Simulation summary

1. CsCl-type ruthenium aluminide, neutral V_{Al} center, 32-site supercell: DFT-LDA density of electronic states g(E) within roughly 0.4 eV on either side of the Fermi level 0.846 states/eV per atom
2. Ga2In4P3As3 in Cm: DFT (PBE) mean atomic volume 26 Å3/atom
3. NiCo2Mo2Si4 in P3m1: DFT (PBEsol) density of electronic states g(E) within roughly 0.2 eV on either side of the Fermi level 0.488 states/eV per atom, Voigt–Reuss–Hill shear modulus 56.94 GPa, Young's modulus E in the Hill approximation 156.2 GPa, elastic constant C11 268.9 GPa, elastic constant C12 179.3 GPa, elastic constant C13 149.7 GPa
4. Cs4SnS4 in P-43m: PBE+D3(BJ) (remark: doubtful: it includes the strain energy of another functional's geometry) formation enthalpy -1.1 eV atom⁻¹
5. Hg2ZnTe3 in P1, As substituting for Te (site 5 of 6), 1 in 12: r2SCAN meta-GGA energy of substitution 1.0 eV
6. monoclinic AlGaO3 (001) surface in C2/m, 16.7 Å thick: MACE-MPA-0 (machine-learned potential) E_surf 1.1 J/m2
7. TiZrSrBaO6 in Pmmm: PBE+U (remark: doubtful: the cell and its end members may not have kept one structure) enthalpy of mixing ΔH_mix from the P4/mmm end members Ba2ZrTiO6 and Sr2ZrTiO6 2.368 meV/atom
8. AlBSbAs in Pm: LAK (remark: doubtful: it includes the strain energy of another functional's geometry) formation enthalpy 0.1 eV atom⁻¹
9. Zn2NiMn in P4/mmm: PET-OMat-S (machine-learned potential) lowest optical-branch frequency at the BZ center (negative for an imaginary mode) 144.9 cm-1
10. A15 Nb3Sn in Pm-3n, neutral Sn-on-Nb antisite, 32-atom cell: r2SCAN meta-GGA density of electronic states g(E) within roughly 0.4 eV on either side of the Fermi level 0.760 states/eV per atom
11. SnAuNi2 (001) surface in Cmcm, 6.4 Å thick: vdW-DF-cx theoretical energy gap 0.0 eV
12. vanadium tetrafluoride, O_{F} center (1-fold site) in a sheet, 6.25% O doping: PW91 ionization energy 7.5 eV
13. SnBaS2 (010) surface in P21/c, 6.2 Å thick: DFT (PBE) conduction band minimum below the vacuum level 1.9 eV
14. MoSn3O8 in Immm: DFT-LDA mean atomic volume 12 Å3/atom
15. rock-salt BaTe in Fm-3m, (110) surface, 17.5 Å film: DFT (PBE) theoretical energy gap 1.3 eV
16. spinel cobalt chromite in Fd-3m, neutral V_{Co} center, 28 atoms per supercell, pure elements as reference: DFT (PBEsol) energy of formation 0.2 eV
17. CuSc2S3Se in P-6m2: DFT-LDA density of electronic states g(E) within roughly 0.4 eV on either side of the Fermi level 0.326 states/eV per atom, largest on-site spin moment 0.000 μ_B
18. Al6TaTi in P4/mmm, neutral V_{Ta} center, 32-site supercell: LAK density of electronic states g(E) within roughly 0.4 eV on either side of the Fermi level 0.283 states/eV per atom
19. C15 Rh2Y: DFT (PBEsol) density of electronic states g(E) within roughly 0.4 eV on either side of the Fermi level 0.702 states/eV per atom
20. ordered Si0.5Ge0.25Sn0.25 in P3m1, neutral V_{Si} center (next to 1 Si and 3 Sn), 36-site supercell: DFT (PBEsol) mean outward displacement of first-shell atoms from the defect site -0.393 angstrom, maximum displacement of a host atom from its unrelaxed position 0.443 angstrom
21. orthorhombic palladium disulfide, freestanding sheet, layer count 1: rev-vdW-DF2 energy of cleavage 0.4 J/m2
22. B2 MoW in Pm-3m: DFT (PBE) mean atomic volume 16 Å3/atom
23. Mg3SeO6 in R-3: MACE-MPA-0 (machine-learned potential) bulk modulus 133 GPa
24. GaIn3N3As in Pm, Cd_{In} center (next to 3 N), 16.7% Cd doping: r2SCAN+rVV10 density of electronic states g(E) within roughly 0.4 eV on either side of the Fermi level 0.086 states/eV per atom
25. ordered Sn0.5Si0.5O2 in P21, Cl_{O} center (site 3 of 8), substitution level 1/16: SevenNet-0 (machine-learned potential) energy of substitution 2.8 eV
26. NiW3 (111) surface in Pm-3m, 8.9 Å thick: optB88-vdW density of electronic states g(E) within roughly 0.2 eV on either side of the Fermi level 1.094 states/eV per atom
27. CdZnSSe in P3m1, Br substituting for Se, 1 in 9: DFT (PBE) theoretical largest E_g near the Fermi energy 0.683 eV, theoretical electronic gap between occupied and empty levels 0.000 eV; vs experiment: Cd0.5Zn0.5S0.5Se0.5 (wurtzite, P63mc): band gap 2.43 eV (film, 300 K, optical transmission)
28. Nb2WVO8 in Cmm2: DFT (PBEsol) (remark: not the ground state) density of electronic states g(E) within roughly 0.4 eV on either side of the Fermi level 0.385 states/eV per atom, DOS spin polarization near E_F 12.27 %, Voigt–Reuss–Hill shear modulus 109.4 GPa, Young's modulus E in the Hill approximation 287.1 GPa, largest on-site spin moment 1.228 μ_B, VRH Poisson's ratio 0.313
29. TiSc2SiO7 (010) surface in Cm, 13.0 Å thick: r2SCAN meta-GGA conduction band minimum below the vacuum level 2.2 eV
30. TlInN2 in P3m1, neutral N interstitial, 32-atom cell: DFT (PBEsol) maximum displacement of a host atom from its unrelaxed position 0.537 angstrom
31. V2CdMnO7 in C2: HSE06 hybrid DFT largest on-site spin moment 4.135 μ_B
32. β-indium monoselenide, As_{Se} center, substitution level 1/16: PBE+D3(BJ) (remark: doubtful: the moment doesn't fit the electron count, so bands are partly filled on this k-mesh) total spin magnetic moment of the cell 0.555 μ_B, largest on-site spin moment 0.046 μ_B